DFT results

HSE06+D3 run on LaVI5O16 (P21/c) finished: magnetic moment = 0.04 μ_B/atom
LDA run on trinickel boride (Pnma, No. 62) finished: volume = 8.8 Å³ per atom [lab value: volume 9.48 Å³/atom (293 K, diffraction)]
vdW-DF2 run on potassium gold tin sulfide K₂Au₂SnS₄ (P1̄, No. 2) finished: volume = 29.7 Å³ per atom [lab value: volume 26.85 Å³/atom (diffraction)]
PET-OMATPES (a learned potential that was trained on r2SCAN), at its own relaxed structure and not DFT's run on InBr3 (C2/m) finished: formation energy = -1.02 eV atom⁻¹ [lab value: formation enthalpy -428.9 kJ/mol (298.15 K)]
B3LYP run on rocksalt caesium fluoride (remark: of the electrons alone, at long wavelengths) finished: refractive index = 1.47, Δn = 0.000 [lab value: refractive index 1.48 (emission peak 390 nm)]
LAK run on osmium tetraoxide (C2/c, No. 15) finished: formation energy = -1.16 eV atom⁻¹ [lab value: formation enthalpy -394.1 kJ/mol]
r2SCAN+D4 run on cadmium tetraphosphide (P2₁/c, No. 14) finished: a-axis length = 5.257 Å, cell length b = 5.149 Å, cell parameter along the c axis = 7.629 Å, β = 99.43 deg [lab value: a = 5.27, b = 5.19, c = 7.66 Å (X-ray diffraction, on the paper's own axes)]
optB88-vdW run on KBaB5O9 (P21/c) finished: formation energy = -2.75 eV atom⁻¹
AM05, Reuss's bound, as under hydrostatic pressure run on kagome CsTi₃Bi₅ finished: B0 = 14 GPa
r2SCAN0 run on dysprosium ferrite orthoferrite finished: volume = 11.1 Å³ per atom [lab value: volume 11.31 Å³/atom (293 K, diffraction)]
r2SCANh run on orthorhombic zinc germanium dinitride finished: volume = 11.3 Å³ per atom [lab value: volume 11.40 Å³/atom (diffraction)]
HSEsol run on ferruccite (sodium borofluoride) (Cmcm, No. 63) finished: a-axis length = 6.804 Å, cell length b = 6.135 Å, cell parameter along the c axis = 6.797 Å [lab value: a = 6.842, b = 6.272, c = 6.795 Å (293 K, synchrotron powder XRD, on the paper's own axes)]
vdW-DF3-opt2 run on pyrite-type zinc disulfide finished: a-axis length = 5.944 Å [lab value: a = 5.954 Å (pyrite, synthesized under high pressure)]
BLYP run on wurtzite CdS (P63mc) finished: polycrystalline shear modulus G = 17.6 GPa, Young's modulus (isotropic average) = 46.9 GPa, polycrystalline Poisson's ratio ν = 0.331, C11 = 71.3 GPa, C12 = 37.2 GPa, C13 = 29.9 GPa [lab value: shear modulus 15 GPa (hexagonal, polycrystal, 293 K), Young's modulus 45 GPa, Poisson's ratio 0.38, C11 90.7 GPa, C12 50.4 GPa (single crystal, 298 K), C13 46.2 GPa (single crystal, 298 K)]
rVV10 run on indium monophosphide finished: calculated band gap Eg = 0.21 eV [lab value: band gap 1.35 eV (sphalerite, at Γ)]
vdW-DF-cx run on ErSi (Cmcm) finished: a-axis length = 4.193 Å, cell length b = 10.354 Å, cell parameter along the c axis = 3.777 Å [lab value: a = 4.19, b = 10.35, c = 3.78 Å (diffraction, on the paper's own axes)]
LAK run on carbon (Fd3̄m, No. 227) finished: calculated min. direct gap = 6.10 eV [lab value: smallest direct gap 7.3 eV (diamond)]
PBE run on KAg₂PS₄ (I4̄2m, No. 121) finished: volume = 23.5 Å³ per atom [lab value: volume 22.56 Å³/atom (diffraction)]
G0W0@PBE run on vacancy-ordered double perovskite Cs2SnBr6 (Fm-3m), on the r2SCAN+rVV10 structure finished: calculated min. direct gap = 3.31 eV
MS2 run on α-thorium dicarbide (C2/c, No. 15) finished: a-axis length = 6.719 Å, cell length b = 4.221 Å, cell parameter along the c axis = 6.662 Å, β = 103.55 deg [lab value: a = 6.691, b = 4.231, c = 6.744 Å (monoclinic C2/c, powder, on the paper's own axes)]
PBE0 run on indium monoantimonide finished: volume = 34.9 Å³ per atom [lab value: volume 33.85 Å³/atom (diffraction)]
HSEsol run on orthoferrite TmFeO₃ finished: volume = 10.6 Å³ per atom [lab value: volume 11.10 Å³/atom (diffraction)]
HSE06 run on Na3Sn2ClF6 (R-3c) finished: calculated band gap Eg = 4.38 eV [lab value: optical gap 3.88 eV (UV-vis-NIR diffuse reflectance edge)]
r2SCAN, with HSE06's ε∞ run on perovskite erbium ferrite finished: static dielectric constant = 28.1